DFT results

We ran HSE06 on BaLaNO (R3m) ((0001)-plane biaxial strain: -2.4%, cell clamped out of plane) and found that its calculated direct gap Eg,dir is 1.690 eV and its reciprocal of the direction-averaged inverse hole effective mass is 0.953 mₑ.
When C10H2I2O2S2 (C2/c) is calculated with r2SCAN+D3(BJ), the reciprocal of the direction-averaged inverse hole effective mass is 1.743 mₑ.
We ran PBEsol on PbTi2ZrO6 (Fm-3m) (at 8 GPa) (remark: doubtful) and found that its mean density of states in a window of roughly ±0.2 eV centred on EF is 0.401 states/eV per atom and its largest local spin magnetic moment μ_spin is 0.728 Bohr magnetons.
We ran LDA on 2H-tungsten diselenide (+3.38% shear, axes [1-100] and [11-20]) and found that its calculated VBM–CBM gap is 0.82 eV. In experiments on unstrained WSe2 (2H, P63/mmc), the band gap is 1.2 eV.
When yttrium tungsten oxide (YWO4) (Cmmm) is calculated with r2SCAN, the a-axis length is 6.807 Å, the lattice parameter b is 6.952 Å, the cell parameter along the c axis is 3.305 Å, the ρ is 7.151 g/cc, the average nearest-neighbour interatomic distance is 2.004 Å and the d_min(W–first shell) is 1.895 Å.
When lanthanum tantalum phosphide (LaTaP2) (R-3m) is calculated with AM05, the bulk modulus B0 is 127 GPa.
We ran r2SCAN on SC16 GaAs (Pa-3) and found that its hardness (Vickers, empirical estimate) is 7.602 GPa, its speed of sound (longitudinal, polycrystalline) is 4.863 km/s, its polycrystalline shear wave velocity is 2.973 km/s and its elastic Debye temperature θD is 353.8 K. Measurements on GaAs (F-43m) find a Knoop hardness of 7.35 GPa (300 K), a longitudinal speed of sound of 5.2 km/s (293 K), a transverse speed of sound of 3.35 km/s (300 K) and a Debye temperature of 344 K (0 K).
We ran SevenNet-0 (machine-learned potential) on Cu4ZnCdAl2Te8 (Amm2) (-0.5% biaxial strain in the (001) plane) and found that its volume is 28.6 Å3/atom.
When CuEuHS (P4/nmm) is calculated with SevenNet-l3i5 (machine-learned potential), the GH is 34.01 GPa, the VRH Young's modulus is 88.02 GPa, the elastic stiffness coefficient c11 is 121.8 GPa, the elastic stiffness coefficient c12 is 34.82 GPa, the elastic stiffness coefficient c13 is 54.25 GPa and the elastic stiffness coefficient c33 is 111.1 GPa.
When intermetallic IrPtCuAl3 (Pmm2) is calculated with LAK (remark: doubtful: it includes the strain energy of another functional's geometry), the ΔEf is -0.21 eV per atom.
We ran SCAN on intermetallic V2PdCu (P4/mmm) and found that its ΔEf is -0.11 eV per atom.
We ran r2SCAN on boron nitride (BN) (Fmm2) (+1.5% shear, axes [100] and [010]) and found that its calculated VBM–CBM gap is 3.95 eV. Experimentally, unstrained BN (P63/mmc) has an optical gap of 5.96 eV (deep-UV photoluminescence).